First-principles data

D019 SnTi<sub>3</sub>(10-11), d<sub>slab</sub> = 3.4 Å by DFT-HSE06 => theoretical band gap 0.00 eV
Zn<sub>4</sub>Cu<sub>5</sub>Ag(101) in P4/mmm, d<sub>slab</sub> = 11.4 Å by HSE12s => theoretical band gap 0.00 eV
TiCsSeS<sub>2</sub>(100) in P-1, d<sub>slab</sub> = 21.5 Å by HSEsol+SOC => theoretical band gap 1.74 eV
AlNiCoRu, (100)-cut slab, around 7 angstroms thick, outermost aluminum swapped out for titanium by DFT-PBEsol => theoretical band gap 0.00 eV
BaRhPt2Ga4 in R-3m, (10-10) surface, 6.1 Å film by BEEF-vdW => theoretical band gap 0.00 eV
SrB6 in Pm-3m by DFT-HSE06 => theoretical band gap 0.46 eV [observed: band gap 1.15 eV (cubic hexaboride, single crystal, ARPES)]
WTaS<sub>3</sub>Se in Cm by DFT (LDA) => theoretical band gap 0.00 eV
AsNbO4 in P-1, sheet, 2 layers by MS-B86bl => theoretical band gap 3.14 eV